Simulation summary

compound	symmetry	case	functional	remark	result	measured
BAlN2	P-6m2, no. 187	-	rSCAN	-	mean atomic volume 10 Å³ per atom	-
zinc-blende SnC	F-43m	+0.8% uniaxial strain along [110]	PBEsol+D3(BJ)	-	mean atomic volume 16 Å³ per atom	-
MgGeN2	R3m, no. 160	+1.6% biaxial strain in the (0001) plane	DFT-PBEsol	-	mean atomic volume 12 Å³ per atom	-
WMo6C7	P-6m2	at 2 GPa	revTPSS	-	N(E) within ~0.4 eV of EF 0.209 states/eV per atom	-
TaNbAs2O10	Pm	-	PET-MAD-S 1.6 (machine-learned potential)	-	minimum optical phonon frequency ω_min at the Γ point (imaginary modes negative) -146.6 1/cm	-
L12 Mg3In	Pm-3m	-	DFT-PBE	-	minimum optical phonon frequency ω_min at the Γ point (imaginary modes negative) 121.6 1/cm	-
GeSi3	Pmn21, no. 31	+0.75% biaxial strain in the (001) plane	HSE06@PBE	-	theoretical lowest direct bandgap 1.066 eV	-
Ni8GeSi7	Cm	-1.5% biaxial strain in the (001) plane, other dimensions held	DFT-PBEsol	-	N(E) within ~0.4 eV of EF 0.265 states/eV per atom; average in-plane stress (σxx + σyy)/2 (tensile > 0) -6.570 GPa	-
cubic Laves phase Al2Sc	-	at 3 GPa	DFT-PBEsol	-	N(E) within ~0.2 eV of EF 0.598 states/eV per atom; melting point 1794 K	Al2Sc (Fd-3m) at ambient pressure: melting point = 1693 K
CdS	R3m, no. 160	-	PET-MAD-S 1.6 (machine-learned potential)	-	mean atomic volume 25 Å³ per atom	CdS (F-43m): volume = 24.81 Å³/atom (diffraction)
beta-PtO2	-	-	DFT-PBEsol	-	theoretical lowest direct bandgap 0.886 eV	-
ilmenite NaSbO3	R-3, no. 148	-	DFT-PBE	-	theoretical E_gap 2.7 eV	band gap = 3.6 eV (ilmenite)
TiHfN	Cmmm, no. 65	-2% biaxial strain in the (100) plane	optB88-vdW	-	mean atomic volume 14 Å³ per atom	-
PtRuIr2Si8	Pmm2, no. 25	-	revPBE	-	N(E) within ~0.4 eV of EF 0.378 states/eV per atom	-
MgCu2-type Al2Ca	-	-	SevenNet-l3i5 (machine-learned potential)	-	bulk modulus B0 58 GPa	bulk modulus = 47 GPa
t-ZrO2	-	+2% biaxial strain in the (110) plane, other dimensions held	rigid-ion Morse (force field)	doubtful	energy relative to the unstrained structure 20.50 meV atom⁻¹; average in-plane stress (σxx + σyy)/2 (tensile > 0) 14.23 GPa	-